r²SCAN+rVV10 run on Pd3LaSe4 (space group Pm-3n) finished: volume per atom = 21.9 Å³ per atom
r²SCAN run on Ca2Pd2Sn (space group C2/c) finished: volume per atom = 22.9 Å³ per atom
r²SCAN run on Cu8BaSi4 (space group I4/mcm) finished: volume per atom = 14.3 Å³ per atom
r²SCAN+rVV10 run on HgLa3O (space group Imma) finished: volume per atom = 25.5 Å³ per atom
r²SCAN+rVV10 run on WTa8 (space group I4/mmm) finished: volume per atom = 17.6 Å³ per atom
r²SCAN+U run on V2SiO5 (space group Fddd) finished: volume per atom = 11.2 Å³ per atom
r²SCAN run on GaMg2Li (space group Fm-3m) finished: volume per atom = 18.1 Å³ per atom [observed: volume 17.72 Å³/atom (diffraction)]
r²SCAN+rVV10 run on Pd3Se8 (space group R-3) finished: volume per atom = 21.1 Å³ per atom
r²SCAN+rVV10 run on Bi2CaBa2 (space group Cmc21) finished: volume per atom = 43.4 Å³ per atom
r²SCAN+rVV10 run on PbTl4Se3 (space group I4/mcm) finished: volume per atom = 28.2 Å³ per atom
r²SCAN run on SrSi6N8 (space group Imm2) finished: volume per atom = 11.7 Å³ per atom [observed: volume 11.64 Å³/atom (diffraction)]
r²SCAN+U run on TaCuO3 (space group R-3) finished: volume per atom = 11.7 Å³ per atom
r²SCAN run on Pd3Mg (space group Imm2) finished: volume per atom = 15.2 Å³ per atom
r²SCAN run on Be2Ir5Zr3 (space group P4/mbm) finished: volume per atom = 15.0 Å³ per atom
r²SCANh run on Sr16Ge15MoO48 (space group Fm-3m) finished: volume per atom = 11.0 Å³ per atom
r²SCAN+rVV10 run on CrAgP2Se6 (space group C2) finished: volume per atom = 23.3 Å³ per atom